DFT results

rhombohedral CoNiSi4 (space group #166) (under uniaxial strain of +1% in the [1-100] direction, other dimensions fixed) was studied in SevenNet-0 (machine-learned potential), where its energy relative to the unstrained cell equals 0.710 meV/atom and its uniaxial stress, positive in tension equals 1.727 GPa.

Within rVV10, V2AlC MAX phase (space group #194) (uniaxial strain ∥ [11-20]: +2.4%) is found to have a volume of 12.3 Å³ per atom.

Within DFT (PBE), trigonal CuZn2Te3 (space group #156) (2 GPa) is found to have a density of states within about 0.2 eV of the Fermi level of 0.378 states/eV per atom.

Within DFT (PBE), B1 PbS (Pmmn before relaxation) is found to have a shear modulus (Hill average) of 29.21 GPa, a Young's modulus (Hill average) of 73.60 GPa, an energy relative to the rocksalt structure of -0.08 meV/atom, a Poisson's ratio (Hill average) of 0.260, a longitudinal speed of sound in a polycrystal of 3.533 km/s and a transverse speed of sound in a polycrystal of 2.013 km/s. Experiment gives it a shear modulus of 31.9 GPa (galena, 298 K, isotropic average), a Young's modulus of 83.3 GPa (galena, isotropic mean value for mineral), a Poisson's ratio of 0.27 (polycrystal), a longitudinal speed of sound of 4080 m/s (cubic, 298 K) and a transverse speed of sound of 2.049 km/s (295 K, Voigt-Reuss-Hill average of measured elastic constants).